Calculated properties

Q: What does HSE06@PBE give for monoclinic AgP2 (P21/c, no. 14) (+2% biaxial strain in the (001) plane)?
A: The calculated lowest direct band-gap energy E_dir is 1.211 eV.

Task: estimate the PBE0@PBE result for tetragonal KLaSn2O6 (P4/mmm, no. 123).
Answer: calculated band gap Eg 3.9 eV

Experimentally, Sn3N4 (γ, spinel, Fd-3m) has a band gap of 1.55 eV.
Q: What does r²SCAN give for Sn3N4 (P31c)?
A: The calculated band gap Eg is 0.7 eV.

In experiments on ZnTe (P63mc), the band gap is 2.3 eV (nanostructure, micro-photoluminescence of single nanowires at room temperature).
Task: estimate the HSE06 result for wurtzite ZnTe (P63mc) (+2.4% biaxial strain in the (0001) plane).
Answer: calculated band gap Eg 1.6 eV

Q: What does EAM (force field) give for rhombohedral CoNi2Cu2 (R3m, no. 160)?
A: The min. optical phonon freq. at Γ (imag. as negative) is 74.91 1/cm.

Task: estimate the LDA result for trigonal In3GaSe2S2 (P3m1, no. 156) (remark: doubtful: it includes the strain energy of another functional's geometry).
Answer: E_f -0.5 eV atom⁻¹

Q: What does GGA-PBE give for rhombohedral KO3I?
A: The electron band mass is 0.46 m_e.

Q: What does GGA-PBE give for Al5GaAs4Sb2 (P1) (-1% biaxial strain in the (100) plane)?
A: The maximum distance from As to its first-shell neighbors is 2.506 Å and the lattice strain perpendicular to the (100) planes is 0.602 %.

Task: estimate the GLLB-SC result for trigonal Mg5HgS6 (P3m1, no. 156).
Answer: electron band mass 0.34 m_e

Task: estimate the PBE+D3(BJ) result for monoclinic MoSeS (C2/m, no. 12) (-2% biaxial strain in the (100) plane).
Answer: volume 18 Å³ per atom

Task: estimate the MACE-MPA-0 (machine-learned potential) result for zinc-blende SiGe (F-43m) (+1% biaxial strain in the (001) plane).
Answer: min. optical phonon freq. at Γ (imag. as negative) 307.2 1/cm

Task: estimate the WC result for rhombohedral BiAlO3 (R3c, no. 161) (started as P1).
Answer: calculated band gap Eg 2.7 eV

Q: What does GW (G0W0@PBE) give for rhombohedral Tl3AsS3 (R3m, no. 160) (+6.75% shear strain between [0001] and [11-20])?
A: The calculated band gap Eg is 1.3 eV.

Q: What does GGA-PBE give for trigonal YLuO3 (P3m1, no. 156) (remark: without LO-TO splitting)?
A: The maximum zone-center phonon frequency (no LO-TO splitting) is 503 1/cm.

Task: estimate the GGA-PBE result for rhombohedral Li8SnO6 (R-3, no. 148) (at 9 GPa) (remark: doubtful).
Answer: hole effective mass (harmonic mean over directions) 1.864 m_e

Experiment gives MgY (Pm-3m) a volume of 27.37 Å³/atom (diffraction).
Q: What does PET-OMat-S (machine-learned potential) give for B2 MgY (Pm-3m, no. 221) (started as Pmma)?
A: The volume is 27 Å³ per atom.

Task: estimate the GGA-PBE result for cubic PbGe (F-43m, no. 216) (+2.25% biaxial strain in the (110) plane).
Answer: crystallographic density Dx 6.776 g cm⁻³, average nearest-neighbor distance 2.802 Å, smallest first-neighbour distance of lead 2.802 Å, maximum distance from Pb to its first-shell neighbors 2.827 Å and lattice strain perpendicular to the (110) planes -1.270 %

Task: estimate the GFN1-xTB (tight binding) result for tetragonal Ag4FCl3 (P4/mmm, no. 123) (remark: without LO-TO splitting).
Answer: maximum zone-center phonon frequency (no LO-TO splitting) 303 1/cm

Task: estimate the PET-MAD-S 1.6+D3(BJ) (machine-learned potential) result for Al4TeSe2S (P3m1) (on the lattice of Ga4TeSe2S) (remark: without LO-TO splitting).
Answer: maximum zone-center phonon frequency (no LO-TO splitting) 457 1/cm

Q: What does GGA-PBE give for monoclinic ZrTi3N4 (C2/m, no. 12) (+2% biaxial strain in the (010) plane)?
A: The volume is 11 Å³ per atom.

Q: What does GGA-PBE give for trigonal AlB2P3 (P3m1, no. 156) (+0.5% uniaxial strain along [0001])?
A: The calculated band gap Eg is 0.2 eV.

Q: What does GGA-PBEsol give for rhombohedral Fe4GeSi3 (R3, no. 146) (-2% biaxial strain in the (0001) plane)?
A: The volume is 11 Å³ per atom.

Task: estimate the GGA-PBEsol result for Sc2Ta2Al3 (P6/mmm).
Answer: density of states within about 0.2 eV of the Fermi energy 0.584 states/eV per atom

Q: What does r²SCAN give for a freestanding sheet of In2SbI (remark: doubtful)?
A: The ionization potential is 4.1 eV.